DFT results

- Cd2Pb3O8 (cadmium lead oxide) (space group #12): PET-OMat-S (machine-learned potential) atomic volume 16 Å³/atom
- AuLi2S2 (space group I4/mmm): r2SCAN+D3(BJ) atomic volume 18 Å³/atom
- Mg3Cd3Se5Te (space group P3m1): DFT-r2SCAN heat of formation -1.1 eV per atom
- Ba2BiBr (barium bismuth bromide) (space group #166): evGW0@r2SCAN theoretical E_g (direct) 1.906 eV
- NbAs (niobium arsenide) (space group #109), shear strain of +3.38% between the [001] and [110] directions: PBEsol+DMFT theoretical energy gap 0.0 eV; vs experiment: unstrained NbAs (I41md): band gap = 0 eV (metallic, no gap)
- LiY2RuO6 (space group C2/m), at 5 GPa: WC maximum atom-resolved spin moment 1.851 μB
- MoRuIrO6 (molybdenum ruthenium iridium oxide) (space group #156): DFT-r2SCAN net spin moment 0.2 μB per atom
- Nb-V-Pd compound NbVPd10 (space group #12): PET-OMat-S (machine-learned potential) (remark: without LO-TO splitting) highest optical phonon frequency at Γ 222 cm-1
- C10H9IN2O (space group #2): rVV10 atomic volume 11 Å³/atom
- CuGeO3 (space group #14), +3% (001) biaxial strain, out-of-plane dimension fixed: DFT-r2SCAN D(E) averaged from about 0.4 eV below to about 0.4 eV above E_F 0.462 states/eV per atom, strain energy per atom 17.26 meV per atom, average in-plane stress (σ_xx + σ_yy)/2 (tensile > 0) 8.606 GPa
- Zr2WRu3Si3 (zirconium tungsten ruthenium silicide) (space group #38): DFT-r2SCAN D(E) averaged from about 0.2 eV below to about 0.2 eV above E_F 0.541 states/eV per atom
- SrCaNi2O4 (strontium calcium nickel oxide) (space group #139): DFT-HSE06 net spin moment 0.0 μB per atom